First-principles data

formula; space group; system; theory; remark; result; measured
In2Ga4PSb5; P3m1; -; PET-MAD-S 1.6 (machine-learned potential); -; "modulus of rigidity (Hill average) 25.77 GPa; Young's modulus (Voigt–Reuss–Hill average) 65.63 GPa; C11 82.75 GPa; C12 32.82 GPa; C13 24.72 GPa; C33 104.9 GPa"; -
USb (uranium monoantimonide); No. 194; from an initial WZ structure; r²SCAN; -; E_f -0.4 eV/atom; USb (Fm-3m): formation enthalpy -138.5 kJ/mol (298.15 K, direct reaction calorimetry)
Bi₃InS₆; No. 160; under an applied pressure of 1.5 GPa; HSE06+D3; -; calculated E_gap 1.4 eV; -
Ni₇Pd₂; No. 162; -; MACE-MPA-0 (machine-learned potential); -; E_f 0.1 eV/atom; -
WVSTe₃; No. 156; ferromagnetic; rev-vdW-DF2; -; calculated E_gap 0.0 eV; -
ScPd₂Cd; No. 225; -; r²SCAN; -; "DOS within ~0.2 eV of E_F 0.540 states/eV per atom; Fermi-surface average of v_F 6.730 10⁵ m/s"; -
LuTaN₂O; No. 14; -; GGA-PBEsol; -; "crystal density 10.93 g/cm^3; ⟨d_NN⟩ 2.047 Å; a-axis length 5.750 Å; b lattice parameter 5.549 Å; c lattice constant 7.616 Å; angle between the a and c axes of the conventional cell 90.29 °"; -
massicot (plumbous oxide); -; +0.8% [001] uniaxial strain; r2SCAN+D3(BJ); -; calculated E_gap 2.4 eV; unstrained PbO (orthorhombic, Pbcm): band gap 2.67 eV (300 K, indirect)
Cu2Sb-type manganese aluminum germanide; -; (001) in-plane biaxial strain of -0.75%; HISS; -; calculated E_gap 0.0 eV; unstrained MnAlGe (P4/nmm): band gap 0 eV (metallic, no gap)
W3Ag2Ni; P4/mmm; -; PBEsol+DMFT; -; "largest persistent d-electron local moment in the paramagnet 0.097 μB; highest instantaneous on-site magnetic moment of the d electrons 1.050 μB; quasiparticle mass enhancement 1.077"; -
Bi2Ir2O7; Fd-3m; +1.6% uniaxial strain along [111]; SCAN; -; DOS within ~0.4 eV of E_F 0.334 states/eV per atom; -
CsH (caesium hydride); No. 221; (111) in-plane biaxial strain of +3%; GGA-PBEsol; -; electron band mass 0.39 m_0; -
Au₂Mn; No. 139; -; r²SCAN; -; magnetic moment per atom 1.4 μ_B/atom; saturation moment per atom 1.13 μB (tetragonal, in a saturating field, field-induced ferromagnetic state, fields up to 300 kOe, pulsed-field magnetization)
Te₂O₃F₂; No. 2; +2.4% [100] uniaxial strain; r2SCAN+D3(BJ); -; "strong optical absorption onset E_onset at 10 μm⁻¹ 4.175 eV; reflectance R at λ = 589 nm 13.16 %; optical constant n at 589 nm 2.139; k at 589 nm 0.000; optical constant n at 193 nm 2.078; k at 193 nm 1.007"; -
Pd₆CoAl₂; No. 69; (001) in-plane biaxial strain of +1%; PBEsol+DMFT; -; calculated E_gap 0.0 eV; -
BaLa₂Nb₂O₉; No. 139; -1% [100] uniaxial strain; HSE; -; calculated E_gap 2.9 eV; -
Mg2Fe3Ge; R-3m; -; PET-OMat-S (machine-learned potential); -; minimum optical phonon frequency ω_min at the Γ point (imaginary modes negative) 130.5 1/cm; -
CdMoF₆; No. 148; (0001) in-plane biaxial strain of -0.8%; PET-OMat-S (machine-learned potential); doubtful: it relaxed to a cell whose proportions differ from the given one's by over 8%; "E_strained − E_unstrained 0.055 meV atom⁻¹; mean in-plane normal stress in the tension-positive convention -0.053 GPa"; -
VPd₂Au; No. 166; -; HISS; -; "DOS within ~0.2 eV of E_F 0.661 states/eV per atom; Fermi-surface average of v_F 5.608 10⁵ m/s; energy relative to the P4/mmm phase 76.20 meV atom⁻¹"; -
MgNi₂O₄; No. 63; -; PBEsol+DMFT; -; "largest persistent d-electron local moment in the paramagnet 0.837 μB; highest instantaneous on-site magnetic moment of the d electrons 1.415 μB; quasiparticle mass enhancement 4.028"; -
KHCl₂; No. 166; in the unit cell of KHBr₂; HISS; -; "C33 14.98 GPa; C44 2.24 GPa; Voigt-Reuss-Hill Poisson ratio ν_VRH 0.197; longitudinal sound velocity v_l (polycrystalline) 2.448 km s⁻¹; polycrystalline transverse sound velocity 1.504 km s⁻¹; Debye temperature from elastic wave velocities 148.5 K"; -
Ba₃Sb₂P₄; No. 15; -; GGA-PBEsol; -; E_f -0.6 eV/atom; -
Be2Si2PAs3; C2; -; PBEsol+D3(BJ); -; "strong optical absorption onset E_onset at 10 μm⁻¹ 2.714 eV; reflectance R at λ = 589 nm 35.24 %; optical constant n at 589 nm 3.921; k at 589 nm 0.046; optical constant n at 193 nm 1.412; k at 193 nm 2.839"; -
ReFe₆Ge₆; No. 191; -; PET-OMat-S (machine-learned potential); -; K_0 119 GPa; -
Ta₂Pd₃Au₄; No. 12; -; HSE; -; DOS within ~0.2 eV of E_F 0.302 states/eV per atom; -
MoZn7; Fm-3m; -; PBEsol+DMFT; -; "largest persistent d-electron local moment in the paramagnet 0.193 μB; highest instantaneous on-site magnetic moment of the d electrons 1.733 μB; quasiparticle mass enhancement 1.111"; -
TiRuPt₂Si₅; No. 156; +0.75% [0001] uniaxial strain; r²SCAN; -; "a-axis length 3.994 Å; c lattice constant 10.39 Å; crystal density 7.864 g/cm^3; ⟨d_NN⟩ 2.463 Å; minimum first-shell coordination distance d_min of Pt 2.480 Å; maximum distance from Pt to its first-shell neighbors 2.624 Å"; -
alpha-tungstia; No. 129; [001], [100] shear strain component = +1.5%; AM05; -; "E_strained − E_unstrained 0.591 meV atom⁻¹; tangential stress 0.896 GPa"; -
Ta₃NbCo₈Ga₄; No. 221; spin polarization neglected; LDA; doubtful: it includes the strain energy of another functional's geometry; ΔE vs. the FM-initialized calculation 7.46 meV per Co atom; -
Ta₂AlC MAX phase; -; under an applied pressure of 15 GPa; GGA-PBEsol; -; volume per atom 13 Å3/atom; -
TiCo4Ga3; Pmmm; on the lattice of MnCo4Ga3; GGA-PBEsol; -; "DOS within ~0.2 eV of E_F 0.605 states/eV per atom; spin polarization near the Fermi level 33.21 %; largest local magnetic moment (spin contribution) 0.370 μB"; -
V2Se5; Pmmn; -; r2SCAN+D3(BJ); -; volume per atom 28 Å3/atom; -